Simulation summary

Q: What does PET-OMAD-S (machine-learned potential) give for SnHgSeTe (R3m)?
A: The elastic constant C<sub>44</sub> is 12.94 GPa, the ν (Hill average) is 0.394, the polycrystalline longitudinal sound velocity is 2.953 km/s, the v<sub>t</sub> (polycrystal) is 1.237 km/s and the Debye temperature (elastic) is 139.9 K.

Task: estimate the AM05 result for CaF2-type platinum dialuminide.
Answer: elastic constant C<sub>44</sub> 46.50 GPa

Task: estimate the PET-MAD-S 1.6 (machine-learned potential) result for ordered Sn<sub>0.5</sub>Ge<sub>2.5</sub>N<sub>4</sub> (I-4, tetragonal).
Answer: elastic constant C<sub>44</sub> 137.6 GPa, ν (Hill average) 0.285, Vickers hardness (empirical model) 14.17 GPa, polycrystalline longitudinal sound velocity 7.255 km/s, v<sub>t</sub> (polycrystal) 3.977 km/s and Debye temperature (elastic) 578.6 K

Q: What does PET-OMat-S (machine-learned potential) give for Ru<sub>2</sub>PtNiAl<sub>4</sub> (R-3m, rhombohedral)?
A: The elastic constant C<sub>44</sub> is 76.50 GPa, the ν (Hill average) is 0.298, the polycrystalline longitudinal sound velocity is 5.875 km/s, the v<sub>t</sub> (polycrystal) is 3.154 km/s and the Debye temperature (elastic) is 442.0 K.

Task: estimate the DFT-PBEsol result for YGaN<sub>2</sub> (P4/mmm, tetragonal).
Answer: elastic constant C<sub>44</sub> 102.5 GPa

Task: estimate the PET-MAD-S 1.6 (machine-learned potential) result for GaBP<sub>2</sub> (P-4m2, tetragonal).
Answer: elastic constant C<sub>44</sub> 103.8 GPa

Q: What does MACE-MPA-0 (machine-learned potential) give for CoNi<sub>4</sub>Si<sub>10</sub> (R-3m, rhombohedral)?
A: The elastic constant C<sub>44</sub> is 50.31 GPa, the ν (Hill average) is 0.355, the polycrystalline longitudinal sound velocity is 7.210 km/s, the v<sub>t</sub> (polycrystal) is 3.420 km/s and the Debye temperature (elastic) is 483.0 K.

Q: What does PET-MAD-S 1.6 (machine-learned potential) give for Sc2AgSnN4 (P-6m2)?
A: The elastic constant C<sub>44</sub> is 71.86 GPa, the ν (Hill average) is 0.366, the polycrystalline longitudinal sound velocity is 6.160 km/s, the v<sub>t</sub> (polycrystal) is 2.831 km/s and the Debye temperature (elastic) is 395.8 K.

Q: What does MACE-MPA-0 (machine-learned potential) give for TaMoN2 (P63/mmc)?
A: The elastic constant C<sub>44</sub> is 141.0 GPa.

Q: What does MACE-MPA-0 (machine-learned potential) give for Ga<sub>3</sub>P<sub>2</sub>As (P3m1, trigonal)?
A: The elastic constant C<sub>44</sub> is 37.26 GPa.

Q: What does PET-MAD-S 1.6 (machine-learned potential) give for LiBaBi (P-6m2, hexagonal)?
A: The elastic constant C<sub>44</sub> is 16.00 GPa, the ν (Hill average) is 0.186, the polycrystalline longitudinal sound velocity is 2.952 km/s, the v<sub>t</sub> (polycrystal) is 1.833 km/s and the Debye temperature (elastic) is 186.0 K.

Task: estimate the GFN1-xTB (tight binding) result for Ge<sub>3</sub>C (P-4m2, tetragonal).
Answer: elastic constant C<sub>44</sub> 49.98 GPa, ν (Hill average) 0.290, Vickers hardness (empirical model) 7.038 GPa, polycrystalline longitudinal sound velocity 5.497 km/s, v<sub>t</sub> (polycrystal) 2.988 km/s and Debye temperature (elastic) 376.7 K

Task: estimate the DFT-PBEsol result for Cd (cadmium) (I4/mmm, tetragonal).
Answer: elastic constant C<sub>44</sub> 30.10 GPa

Q: What does PET-OMat-S (machine-learned potential) give for MgHg5S6 (P3m1)?
A: The elastic constant C<sub>44</sub> is 14.89 GPa.

Q: What does MACE-MPA-0+D3(BJ) (machine-learned potential) give for B<sub>4</sub>N<sub>3</sub>P (P-6m2, hexagonal)?
A: The elastic constant C<sub>44</sub> is 5.92 GPa.

Q: What does DFT-PBEsol give for rock-salt TiC (Fm-3m)?
A: The elastic constant C<sub>44</sub> is 174.0 GPa, the ν (Hill average) is 0.212, the polycrystalline longitudinal sound velocity is 10.18 km/s, the v<sub>t</sub> (polycrystal) is 6.155 km/s and the Debye temperature (elastic) is 943.3 K.
When it is measured, the C44 is 178 GPa (halite, single crystal), the Poisson's ratio is 0.187, the longitudinal speed of sound is 10.12 km/s (ceramic, ultrasonic pulse-echo), the transverse speed of sound is 6.1 km/s (ceramic, 96% dense, pulse-echo ultrasonic) and the Debye temperature is 860 K (calorimetric).

Q: What does PET-OMat-S (machine-learned potential) give for Al<sub>2</sub>NP (R3m, rhombohedral)?
A: The elastic constant C<sub>44</sub> is 55.21 GPa.

Task: estimate the SevenNet-0 (machine-learned potential) result for Ni<sub>3</sub>AgIn<sub>2</sub> (I4mm, tetragonal).
Answer: elastic constant C<sub>44</sub> 13.86 GPa, ν (Hill average) 0.413, polycrystalline longitudinal sound velocity 3.950 km/s, v<sub>t</sub> (polycrystal) 1.520 km/s and Debye temperature (elastic) 202.3 K

Task: estimate the SevenNet-0 (machine-learned potential) result for LaYCr2O6 (P4/mmm) (remark: not the ground state).
Answer: elastic constant C<sub>44</sub> 50.53 GPa

Q: What does PET-MAD-S 1.6 (machine-learned potential) give for In4GaP5 (R3m)?
A: The elastic constant C<sub>44</sub> is 28.93 GPa.

Q: What does PBE+SOC give for fcc scandium?
A: The elastic constant C<sub>44</sub> is 35.59 GPa, the ν (Hill average) is 0.315, the polycrystalline longitudinal sound velocity is 5.233 km/s, the v<sub>t</sub> (polycrystal) is 2.719 km/s and the Debye temperature (elastic) is 311.1 K.
Experiment gives Sc (P63/mmc) a Poisson's ratio of 0.268 (single crystal, Hill average of measured single-crystal constants), a longitudinal speed of sound of 5.57 km/s, a transverse speed of sound of 3.07 km/s and a Debye temperature of 360 K (compiled low-temperature limit).

Q: What does EAM (force field) give for Fe2Co3Pt3 (P-4m2)?
A: The elastic constant C<sub>44</sub> is 88.68 GPa.

Task: estimate the MACE-MPA-0 (machine-learned potential) result for ordered CuIn<sub>0.75</sub>Ga<sub>0.25</sub>O<sub>2</sub> (P-3m1, trigonal).
Answer: elastic constant C<sub>44</sub> 18.96 GPa

Task: estimate the PET-OMat-S+D3(BJ) (machine-learned potential) result for ordered Ga<sub>0.625</sub>Al<sub>0.375</sub>Se (P3m1, trigonal).
Answer: elastic constant C<sub>44</sub> 8.31 GPa and ν (Hill average) 0.248